First-principles data

Within PBEsol, inverse spinel iron(II,III) oxide (at 8 GPa) is found to have a calculated electronic band gap of 0.00 eV.
Within HSE06, WMoO$_{6}$ [P4mm, No. 99] is found to have a calculated electronic band gap of 1.20 eV.
Within HSE06+D3(BJ), RbKAl$_{2}$Cl$_{8}$ [Cmmm, No. 65] is found to have a calculated electronic band gap of 5.10 eV.
CsCrP$_{2}$Se$_{7}$ [C2, No. 5] (+1% uniaxial strain along [100]) was studied in PBE, where its calculated electronic band gap equals 0.73 eV.
Mg$_{3}$Zn$_{5}$O$_{8}$ [P3m1, No. 156] was studied in mBJ, where its calculated electronic band gap equals 2.91 eV.
Ti$_{3}$Cu [Pm$\bar{3}$n, No. 223] (on the lattice of Ti3Au) was studied in WC, where its calculated electronic band gap equals 0.00 eV.
Within GW (G0W0 from PBE), TlCl (thallium chloride) [Fm$\bar{3}$m, No. 225] is found to have a calculated electronic band gap of 3.96 eV. In experiments on TlCl (Pm-3m), the band gap is 3.2 eV (single crystal, luminescence excitation spectra).
Within HSE06@PBE, K$_{3}$InCl$_{6}$ [Fm$\bar{3}$m, No. 225] (at 4.5 GPa) is found to have a calculated electronic band gap of 5.74 eV.
Ba2LaRuO6 [C2/m] (P = 5 GPa) was studied in HSE06@PBE, where its calculated electronic band gap equals 2.13 eV.
BaAl2B2O7 [R32] (+1.5% biaxial strain in the (0001) plane) was studied in HSE06@PBE, where its calculated electronic band gap equals 6.39 eV. As measured, unstrained BaAl2B2O7 (R32) has an optical gap of 6.19 eV.
CsPb$_{4}$As$_{3}$ [P4/mmm, No. 123] (on the lattice of CsHg4As3) was studied in PBE, where its calculated electronic band gap equals 0.00 eV.
CaYScTe2Se2 [P2/m] was studied in HSE06, where its calculated electronic band gap equals 1.32 eV.
MgH$_{4}$ZnO$_{4}$ [P2/m, No. 10] (+2.4% biaxial strain in the (100) plane) was studied in r2SCAN+D3(BJ), where its calculated electronic band gap equals 3.57 eV.
Within LDA, pilsenite (Bi$_{4}$Te$_{3}$) (+3% biaxial strain in the (0001) plane) is found to have a calculated electronic band gap of 0.00 eV.
BaAl$_{2}$SnO$_{6}$ [R32, No. 155] (at 3 GPa) was studied in HSE06@PBE, where its calculated electronic band gap equals 1.65 eV.
Zn$_{3}$CdSnSiO$_{8}$ [R3m, No. 160] was studied in PBE, where its calculated electronic band gap equals 1.16 eV.
Within WC, TaZrSi2 [R-3m] (-2% biaxial strain in the (0001) plane) is found to have a calculated electronic band gap of 0.00 eV.
Sc$_{3}$AlN$_{4}$ [P$\bar{6}$m2, No. 187] was studied in HSEsol, where its calculated electronic band gap equals 2.08 eV.
Within PBE0, PbZnO$_{2}$ [P4/nmm, No. 129] (+3% biaxial strain in the (001) plane) is found to have a calculated electronic band gap of 2.43 eV.
GaAlAsBi [Pmm2, No. 25] (+2% uniaxial strain along [001]) was studied in PBEsol0 (remark: doubtful: the k-mesh, or the interpolation on it, may be too coarse), where its calculated electronic band gap equals 0.59 eV.
Within GW (G0W0 from PBE), BaTiO3 [Amm2] is found to have a calculated electronic band gap of 3.61 eV. In experiments on BaTiO3 (tetragonal, P4mm), the band gap is 3.3 eV.
chalcopyrite magnesium silicon phosphide [I$\bar{4}$2d, No. 122] was studied in HSE06@PBE, where its calculated electronic band gap equals 2.03 eV. In experiments on it, the band gap is 2.34 eV (chalcopyrite, UV-vis-NIR transmittance).
Within PBEsol, SiSn [P6$_{3}$mc, No. 186] (remark: doubtful: the gap is so narrow that the bands may be crossed or inverted) is found to have a calculated electronic band gap of 0.04 eV.
A 2D form of MoPtS$_{4}$ was studied in HSE06, where its calculated electronic band gap equals 0.00 eV.
Within PBEsol, Al$_{3}$NP$_{2}$ [C222, No. 21] (+1% uniaxial strain along [100]) (remark: doubtful: the gap is so narrow that the bands may be crossed or inverted) is found to have a calculated electronic band gap of 0.02 eV.
SnSi$_{3}$C$_{2}$Ge$_{2}$ [Pm, No. 6] (+1.2% shear strain between [001] and [010]) was studied in PBEsol, where its calculated electronic band gap equals 0.00 eV.
Within HSE06@PBE, Ge$_{8}$S$_{3}$Se$_{3}$Te$_{2}$ [Pm, No. 6] is found to have a calculated electronic band gap of 0.66 eV.
Within r2SCAN+rVV10, CdSn$_{2}$MgO$_{4}$ [Pmm2, No. 25] (at 6 GPa) is found to have a calculated electronic band gap of 0.00 eV.
Within PBE+D3(BJ), TlInNP [R3m, No. 160] is found to have a calculated electronic band gap of 0.00 eV.
B3N2As [P-6m2] was studied in HSEsol, where its calculated electronic band gap equals 0.32 eV.
Within HSEsol, Al$_{3}$InN$_{4}$ [Pm$\bar{3}$m, No. 221] is found to have a calculated electronic band gap of 3.20 eV.
Within HSE06@PBE, SnPb3Se3Te [P4mm] (remark: doubtful: the step to a band edge, which was taken from another method's bands, may not hold here) is found to have a calculated electronic band gap of 0.00 eV.